First-principles data

* Pb2HfZrO6 [I4mm], -2% biaxial strain in the (110) plane: DFT (PBEsol) volume 13.8 Å³/atom
* CsCl-type BeNi: DFT (PBE) density of states within about 0.2 eV of the Fermi energy 0.483 states/eV per atom, mean magnitude of the group velocity on the Fermi surface 4.176 10⁵ m/s
* M-TaYO₄: PET-OMAD-S (machine-learned potential) bulk modulus B_0 159 GPa
* lead niobium tin oxide Pb₂NbSnO₆ [P4/mmm, #123]: SevenNet-l3i5 (machine-learned potential) lowest zone-centre optic mode frequency (negative when imaginary) -67.03 cm⁻¹
* TaMoTe4, sheet, +3% biaxial strain in its plane: DFT (PBE) density of states within about 0.2 eV of the Fermi energy 0.735 states/eV per atom, energy relative to the unstrained structure 13.37 meV atom⁻¹, average in-plane stress (tensile positive) 2.029 N/m
* ordered CrCl₁.₅I₁.₅ [Amm2, #38]: rev-vdW-DF2 volume 29.7 Å³/atom
* Cd₆S₅Se [P3m1, #156]: GLLB-SC harmonic mean of the directional hole effective masses 0.476 mₑ
* Ti-Nb-Ru compound TiNbRu₄ [F-43m, #216], constrained to the TiNbCo₄ lattice: vdW-DF-cx density of states within about 0.2 eV of the Fermi energy 0.803 states/eV per atom
* YScGaN3 [P3m1]: DFT (PBEsol) ε(0) 50.3
* LaLuAl2O6 [R32]: DFT (PBE) calculated band-gap energy 4.85 eV
* CoTe [P63/mmc], -1.5% biaxial strain in the (0001) plane: DFT (PBE) lowest zone-centre optic mode frequency (negative when imaginary) 116.2 cm⁻¹
* Bi₂K₃PS₆ [P-3m1, #164]: DFT (PBE) volume 25.9 Å³/atom
* tantalum molybdenum zinc germanide Ta₃Mo₃ZnGe [R3, #146]: PET-OMAD-S (machine-learned potential) elastic modulus C44 107.3 GPa
* tantalum vanadium nitride TaVN₂ [P-6m2, #187], pressure: 12 GPa: r2SCAN meta-GGA volume 9.5 Å³/atom
* alpha-Fe, pressure: 4 GPa: RPBE density of states within about 0.2 eV of the Fermi energy 0.967 states/eV per atom, mean magnitude of the group velocity on the Fermi surface 3.896 10⁵ m/s, spin polarisation in the vicinity of the Fermi level 44.37 %, maximum site-projected spin moment 2.225 Bohr magnetons, isotropically averaged Drude plasma energy 6.618 eV, direction-averaged ρλ 5.517 10⁻¹⁶ Ω m² [lab value: Fe (Im-3m) at ambient pressure: ordered moment = 2.18 μB (for Fe, spin moment, 3d plus 4s, neutron diffraction), plasma energy = 4.09 eV (Drude fit by eye to infrared optical constants)]
* ordered WGe₀.₅Si₁.₅ [P2/m, #10]: r2SCAN meta-GGA minimum first-shell coordination distance d_min of Ge 2.636 Å, longest center-to-vertex distance in the Ge coordination polyhedron 2.725 Å